Computed values

## TiSn2O6 in P42/mnm, temperature: 300
Boltzmann equation in PET-MAD, on a structure that the potential relaxed and DFT didn't results
mean lattice thermal conductivity κL at room temperature (BTE, machine learning potential): 19.00 W/m·K
lattice thermal conductivity along the most conductive direction at room temperature from the Boltzmann transport equation with a machine-learned potential: 19.82 W/m·K
κL along the lowest-κ direction at room temperature (MLIP, BTE): 18.58 W/m·K
MLIP-based Boltzmann-transport lattice thermal conductivity anisotropy (highest/lowest direction) at room temperature: 1.07
κL,avg (300 K, isotopically pure, BTE, MLIP): 19.49 W/m·K
average fractional linewidth Γ/ω at room temperature from the phonon BTE with an ML potential: 1.30 %

## Ti5FeOs2O (titanium iron osmium oxide) in P4/mmm
r²SCAN results
remark: the magnetic order is undecided
site magnetic moment (max.): 1.34 μB
magnetisation μ0M: 0.02 T
Fermi-level spin polarization magnitude: 26 %
ferromagnetic stabilization energy relative to the lowest competing magnetic order: -1 meV per magnetic atom

## Ni13O20 (nickel oxide) in P-1
r2SCAN+U results
magnetic moment: 0.36 μ_B/atom

## (001) SrSeF surface in C2/m
r2SCAN+U results
surface formation energy: 0.20 J/m^2

## Ni5Be3GeSi in R3m
r²SCAN results
ΔHf: -0.41 eV per atom

## FeOs2GaAlSi3 in P-1, temperature: 300
Boltzmann equation in PET-MAD, on a structure that the potential relaxed and DFT didn't results
mean lattice thermal conductivity κL at room temperature (BTE, machine learning potential): 5.37 W/m·K
lattice thermal conductivity along the most conductive direction at room temperature from the Boltzmann transport equation with a machine-learned potential: 5.78 W/m·K
κL along the lowest-κ direction at room temperature (MLIP, BTE): 5.00 W/m·K
MLIP-based Boltzmann-transport lattice thermal conductivity anisotropy (highest/lowest direction) at room temperature: 1.16
κL,avg (300 K, isotopically pure, BTE, MLIP): 5.40 W/m·K
average fractional linewidth Γ/ω at room temperature from the phonon BTE with an ML potential: 1.12 %

## PbCu2Ge2O7 in Cmcm
r2SCAN+U results
volume: 14.6 A^3/atom

## La4GaTe3 (lanthanum gallium telluride) in P2/c
r2SCAN+rVV10 results
volume: 33.5 A^3/atom

## KAgAu intermetallic in Pmma
r2SCAN+rVV10, from the optical spectrum results
intraband plasma frequency: 6.21 eV

## 2H-WTe2 in P63/mmc
HSE06 results
calculated direct gap Eg^dir: 1.44 eV

## KNaLiAs (potassium sodium lithium arsenide) in Pmn21
HSE06 results
largest principal value of the lattice thermal conductivity tensor at room temperature (HSE06, phonon BTE): 1.09 W/m·K

## Pb15TiO17 (lead titanium oxide) in Pmm2
r2SCAN+rVV10 results
phonon mean free path at 50% cumulative lattice thermal conductivity at room temperature (BTE, r2SCAN): 22.9 nm
κL (avg., isotopically pure, 300 K, r2SCAN-BTE): 3.71 W/m·K
relative weight of four-phonon processes in the scattering of heat-conducting phonons at room temperature (r2SCAN Boltzmann transport): 9.4 %

## Sc4Hf2Tc3Al3 in P-3m1, (10-11) surface
r²SCAN results
surface formation energy: 1.91 J/m^2

## YB2C2 in P4/mbm
r²SCAN results
633 nm reflectivity contrast between light polarizations: 22 points
mean interband contribution to Im ε between 800 and 2500 nm: 7.3
volume-normalized absorption cross-section of a small spherical particle in water, averaged over λ = 700–1350 nm: 15.3 μm² per μm³
volume-normalized absorption cross-section of a small spherical particle in water, averaged over λ = 400–700 nm: 23.9 μm² per μm³

## Zr6Ti2Re intermetallic in C2/m, spin-orbit: if heavy
Eliashberg theory (on r2SCAN's linear response, with PBEsol's spin-orbit correction) results
intrinsic coherence length ξ0: 14 nm
relative spread of the superconducting gap over the Fermi surface (r2SCAN, with any SOC correction): 37 %
electron–phonon coupling constant times mean square phonon energy (r2SCAN, including any spin–orbit correction): 259 meV²

## Zr2CN in Fd-3m
r2SCAN, for the best-conducting or the mean polarisation results
remark: above a zero of ε1 at 2.09 eV that is too damped to count
ħω_p of the lowest plasmon (most conductive polarisation or polarisation average): 15.33 eV

## Pr22ThOs7Tl4 intermetallic in Cmc21
r²SCAN results
remark: 4f moments left out
magnetic moment: 0.01 μ_B/atom

## LaAgHf2N4 (lanthanum silver hafnium nitride) in P-3m1
r²SCAN results
volume: 14.7 A^3/atom

## K3TaSeS3 in R3c
r2SCAN, of the electrons alone, at long wavelengths results
optical anisotropy Δn: 0.031
real part of the refractive index: 1.917

## Ba2C12HF in P-6m2
r²SCAN results
electrical resistivity due to phonon scattering at room temperature along the least resistive direction: 6.64 μΩ cm

## BaMgThTiO6 in Pc
HSE06 results
calculated direct gap Eg^dir: 4.83 eV

## Sr2AuSi3 (strontium gold silicide) in P6/mmm
r²SCAN results
ρ_calc: 5.36 g/cc
energy relative to the most stable decomposition products: 8 meV per atom
cohesive energy: 4.19 eV per atom
DOS at EF: 0.24 per eV per atom

## RbGaSi7P2 in P21/m, temperature: 300
Boltzmann equation in the hybrid HSE06 results
average lattice thermal conductivity at room temperature from the Boltzmann transport equation (HSE06): 9.18 W/m·K
HSE06 Boltzmann-transport lattice thermal conductivity κl along the poorest-conducting direction at room temperature: 2.11 W/m·K
max-to-min anisotropy ratio of the phonon thermal conductivity at room temperature from HSE06 BTE calculations: 7.01
avg. phonon linewidth/frequency (300 K, BTE, HSE06): 0.61 %
relative coherence contribution to the lattice thermal conductivity at room temperature (BTE, HSE06): 2.12 %

## ZnGa2GeN4 in Pmc21
r²SCAN results
lattice thermal conductivity κa at room temperature from r2SCAN BTE calculations: 72.49 W/m·K
BTE-calculated b-direction phonon thermal conductivity κph at room temperature in r2SCAN: 74.23 W/m·K
lattice thermal conductivity κL in the c direction at room temperature from the phonon BTE with the r2SCAN functional: 73.53 W/m·K
phonon mean free path at 50% cumulative lattice thermal conductivity at room temperature (BTE, r2SCAN): 451.7 nm
κL (avg., isotopically pure, 300 K, r2SCAN-BTE): 79.25 W/m·K
relative weight of four-phonon processes in the scattering of heat-conducting phonons at room temperature (r2SCAN Boltzmann transport): 3.3 %

## ZnWO4 in P2/c
r²SCAN results
volume: 11.0 A^3/atom
expt.: volume 11.03 Å³/atom (diffraction)

## La6AgIn3Te2Se12 in P3
r2SCANh results
magnetic moment: 0.00 μ_B/atom

## Ag2MgGeTe4 in I-42m
r²SCAN results
compression modulus: 42 GPa

## Zr2B2C in R-3m
r²SCAN results
resistivity ρ at 300 K: 7.8 μΩ cm

## MgGeAs2 (magnesium germanium diarsenide) in Pna21, (110)-oriented surface
r²SCAN results
remark: may be polar
surface formation energy: 0.67 J/m^2

## tetragonal hafnium dioxide
DD-r2SCANH with spin-orbit coupling results
calculated band-gap energy: 7.15 eV
expt.: HfO2 (phase not stated): band gap 5.65 eV (indirect)

## α-dilithium oxide
r²SCAN results
volume: 8.0 A^3/atom
expt.: volume 8.19 Å³/atom (diffraction)

## Ti2B2N in R-3m
r²SCAN results
compression modulus: 270 GPa